First-principles data

We ran r²SCAN on Ti3AsN in Cmcm and found that its mean atomic volume is 13.2 A^3/atom.
We ran HSE06, without spin-orbit coupling on Mg3V2O8 in #64 and found that its calculated photodiode band gap is 5.10 eV.
When Hf6NiSb2 in #189 is calculated with PBEsol, the ρ_ph(300 K) along the highest-conductivity axis, with SOC is 17.91 micro-ohm cm, the resistivity anisotropy ρ_max/ρ_min with SOC is 11.04, the phonon contribution to the resistivity at 77 K (Ziman formula, spin-orbit effects included) is 8.54 micro-ohm cm, the phonon-limited temperature coefficient of resistivity α (300 K, SOC included) is 0.351 % per K, the Drude relaxation time at 300 K with spin-orbit coupling is 10.3 fs and the unscreened plasma energy ħω_p (PBEsol, spin-orbit interaction included) is 3.23 eV.
We ran r2SCANh on La3SbN2 in #59 and found that its calculated bandgap energy is 0.47 eV.
We ran HSE06 with independent particles, at long wavelengths on MnTi2S6 in #164 (wavelength: 155) and found that its independent-particle refractive index n(λ → ∞) from the HSE06 band structure is 3.35 and its static-limit birefringence Δn(0) at the HSE06 independent-particle level is 0.787.
When Pr5Os2Ag in #140 is calculated with PBEsol, the G is 12 GPa and the elastic modulus is 34 GPa.
We ran HSE06 on Ag2GeTeS2 in #44 and found that its calculated minimum direct band gap is 0.97 eV.
When AlB2-type TiB2 is calculated with r²SCAN, the mean atomic volume is 8.5 A^3/atom. As measured, it has a volume of 8.59 Å³/atom (diffraction).
When orthorhombic LiInS2 is calculated with AMSET without the carriers' screening of phonons (r2SCAN's bands fitted to HSE06's, with spin-orbit coupling), the ratio of POP to total scattering rate for electrons in the pristine crystal at T = 600 K is 95 %, the n-type power factor anisotropy at 600 K (AMSET, best-axis peak over worst-axis value at the same doping) is 1.5, the maximum n-type power factor along the best axis at 600 K (AMSET) is 3.1 μW/(cm K²), the σ (AMSET, n_e = 10¹⁹ cm⁻³, T = 600 K) is 35 S/cm and the AMSET-calculated mobility at 600 K for an electron concentration of 10¹⁹ cm⁻³ is 22 cm² V⁻¹ s⁻¹.
We ran Boltzmann equation in r2SCAN, with In's mass set to 45 on ScInS3 in #141 (temperature: 300, grain: 50, mass of: In, mass: 45.0) and found that its off-diagonal share of the phonon thermal conductivity at 300 K from r2SCAN Boltzmann transport with one atomic species assigned a different mass is 9.09 %, its four-phonon contribution to the total scattering rate of heat-carrying phonons at 300 K with one element's mass modified (BTE, r2SCAN) is 6.1 %, its phonon mean free path at 50% cumulative lattice thermal conductivity at 300 K (BTE, r2SCAN, one element's mass changed) is 95.5 nm, its BTE-calculated LTC along the a axis at 300 K using r2SCAN with one element assigned a different mass is 4.52 W m-1 K-1, its r2SCAN lattice thermal conductivity κ_lat in the b direction at 300 K from the Boltzmann transport equation with one element's mass altered is 4.52 W m-1 K-1 and its κ_ph ∥ c (300 K, phonon BTE, DFT-r2SCAN, modified mass for one element) is 4.00 W m-1 K-1.
When ThCoC2 in #38 is calculated with r²SCAN, the bulk modulus is 196 GPa.
When Cu2HgSiS4 in #121 is calculated with HSE06, the total magnetic moment per atom is 0.00 μ_B/atom.
We ran r2SCAN+rVV10 on Bi8Se3 in #166 and found that its density ρ is 8.91 g/cm^3, its decomposition energy (negative if stable) is 7 meV/atom, its E_coh is 2.78 eV atom⁻¹ and its density of states at the Fermi level is 0.06 per eV per atom.
We ran HSE06 on GaSiO3 in #88 and found that its calculated minimum direct band gap is 4.46 eV.
When MnPdCr4S8 in #216 is calculated with HSE06, the calculated bandgap energy is 0.00 eV.
We ran r²SCAN on Zr4NiZn in #123 and found that its mean atomic volume is 19.4 A^3/atom.
When Tb2SnS5 in #55 is calculated with r²SCAN, the r2SCAN-BTE phonon thermal conductivity at 300 K, maximised over all directions is 4.75 W m-1 K-1.
When the (101) surface of MgVO3 in Cmcm is calculated with r²SCAN, the surface energy σ is 0.88 J/m².
We ran r²SCAN on NdMn4Al8 in I4/mmm and found that its density ρ is 4.67 g/cm^3, its decomposition energy (negative if stable) is 9 meV/atom and its density of states at the Fermi level is 0.32 per eV per atom.
We ran HSE06 on rhombohedral BiAlO3 in #161 and found that its calculated bandgap energy is 4.07 eV.
When Er2GaSe in #63 is calculated with r2SCAN+rVV10, the G is 55 GPa and the elastic modulus is 136 GPa.
We ran r²SCAN on MoNiP in P-62m and found that its ratio of the two largest principal plasma energies (smaller/larger) is 0.97, its solar absorptance of a flat surface is 46 %, its daylight transmittance at a film thickness of 200 nm is 0.00 %, its plasmonic FOM (−Re ε/Im ε) at 555 nm is 0.00, its R(555 nm) is 49 % and its reflectance contrast between polarisations at 555 nm is 6 points.
We ran r2SCAN+rVV10 on Ag2AsS2 in #7 and found that its calculated bandgap energy is 0.78 eV.
We ran r²SCAN on Al5C3N(10-10) in #194 and found that its surface energy σ is 1.76 J/m².
We ran Boltzmann equation in r2SCAN+U on Mn2VO5 in #62 (temperature: 300) and found that its average phonon linewidth-to-frequency ratio at 300 K from the Boltzmann transport equation with r2SCAN+U is 3.70 % and its proportion of κ_lat due to intermode phonon tunnelling at 300 K (Boltzmann transport, r²SCAN+U) is 25.70 %.
When Zr6N2H in #58 is calculated with r2SCAN with the coupling to phonons, the electronic specific heat coefficient γ calculated with r2SCAN is 18.34 mJ/(mol K²).
When LaZrIr in #129 is calculated with r2SCAN+D4, the mean atomic volume is 24.6 A^3/atom.
When Cd3BeS4 in #121 is calculated with DD-r2SCANH with spin-orbit coupling, the calculated bandgap energy is 3.21 eV.
When baddeleyite-type TaON is calculated with r2SCANh, the mean atomic volume is 10.6 A^3/atom. As measured, it has a volume of 10.66 Å³/atom (diffraction).
We ran AMSET without the carriers' screening of phonons (r2SCAN's bands fitted to HSE06's, with spin-orbit coupling) on 10H-SiC in P3m1 and found that its ratio of POP to total scattering rate for holes in the pristine crystal at T = 600 K is 78 %, its AMSET p-type PF_best/PF_worst at 600 K and the optimal doping for the best axis is 3.7, its maximum p-type power factor along the best axis at 600 K from AMSET is 24.0 μW/(cm K²), its AMSET electrical conductivity at 600 K for a hole concentration of 10¹⁹ cm⁻³ is 24 S/cm and its AMSET carrier mobility at a p-type doping level of 10¹⁹ cm⁻³ and T = 600 K is 15 cm² V⁻¹ s⁻¹.
We ran HSE06 on La3Ga5O12 in #230 and found that its calculated minimum direct band gap is 4.77 eV.
When Li2Ga7 in #8 is calculated with DD-RSH-CAM with spin-orbit coupling, the calculated bandgap energy is 0.14 eV.